Calculated properties

## Si₃H (P3̄m1), two-dimensional (2D) nanosheet, 2 layers
PBEsol results
computed smallest direct gap: 1.295 eV

## scheelite-type SrMoO₄, (001) surface plane, 12.2 Å film
PBE results
computed smallest direct gap: 3.635 eV

## LiOH (P4/nmm), two-dimensional (2D) nanosheet, 2 layers
HSE06@PBE results
computed smallest direct gap: 5.561 eV

## Ga₂AlN₃ (P3m1), (112̄0) surface plane, 7.9 Å film
LDA results
computed smallest direct gap: 1.759 eV
measured: Ga2AlN3 (alloy, P63mc): band gap 4.09 eV (film, photoluminescence peak)

## SnBiSbTe₄ (R3m)
rev-vdW-DF2 results
computed smallest direct gap: 0.255 eV

## NaCl-type SnSe, (001) surface plane, 8.9 Å film
HSE06 results
remark: doubtful: the step to a band edge, which was taken from another method's bands, may not hold here
computed smallest direct gap: 0.635 eV
measured: bulk SnSe (orthorhombic layered Pmcn, Pnma): smallest direct gap 1.05 eV (300 K, polarised white-light reflection/transmission)

## GaP, (110) film, about 12 Å thick, with As for the outermost P
PW91 results
computed smallest direct gap: 1.659 eV

## Zn2SeTe (R3m), (11-20) surface, 6.2 Å film
HSE06 results
computed smallest direct gap: 2.721 eV
measured: bulk ZnSe0.5Te0.5 (alloy, F-43m): band gap 2.3 eV